{"compound": "tetragonal Ag2AlGaTe4", "space_group": "#82", "method": "PET-MAD-S 1.6+D3(BJ) (machine-learned potential)", "atomic volume [Å³ per atom]": 30.2}
{"compound": "Zn3SiO2F6", "space_group": "P-3m1", "method": "r2SCAN+D3(BJ)", "calculated E_gap [eV]": 3.90}
{"compound": "rhombohedral LaZrN2", "space_group": "#166", "system": "under biaxial strain of +1.5% in the (0001) plane", "method": "PET-MAD-S 1.6 (machine-learned potential)", "atomic volume [Å³ per atom]": 14.9}
{"compound": "orthorhombic ZrTiTa2Nb4Ge4", "space_group": "#25", "system": "keeping the ZrTiTa2V4Ge4 lattice", "method": "SOGGA", "calculated E_gap [eV]": 0.00}
{"compound": "rhombohedral NiAl", "space_group": "#166", "method": "optB88-vdW", "compression modulus [GPa]": 141, "experiment": "NiAl (Pm-3m): bulk modulus = 158 GPa"}
{"compound": "C7H6ClN3O4S2", "space_group": "P1", "method": "DFT-LDA", "remark": "doubtful", "directional harmonic mean hole mass ⟨1/m_h*⟩⁻¹ [m_e]": 6.444}
{"compound": "B4As3P", "space_group": "P-43m", "method": "MACE-MPA-0 (machine-learned potential)", "atomic volume [Å³ per atom]": 13.3}
{"compound": "orthorhombic Bi2Al3P3S3", "space_group": "#25", "system": "keeping the In2Al3P3S3 lattice", "method": "LAK", "electronic density of states near the Fermi level (within about 0.4 eV) [states/eV per atom]": 0.105}
{"compound": "Ga3AsBi2", "space_group": "P4/mmm", "method": "HSE06 hybrid DFT", "enthalpy of formation [eV/atom]": 0.16}
{"compound": "triclinic FeTeCl7", "space_group": "#1", "system": "under 2 GPa pressure", "method": "r2SCAN+D3(BJ)", "magnetization M [μ_B/atom]": 0.56}
{"compound": "triclinic C34H42N6NiS4", "space_group": "#2", "system": "under 0.5 GPa pressure", "method": "r2SCANh", "calculated smallest valence-to-conduction band gap at the same k-point [eV]": 1.218}
{"compound": "monoclinic Ag2YGaGeO6", "space_group": "#5", "system": "under 1.5 GPa pressure", "method": "r2SCAN meta-GGA", "directional harmonic mean hole mass ⟨1/m_h*⟩⁻¹ [m_e]": 1.783}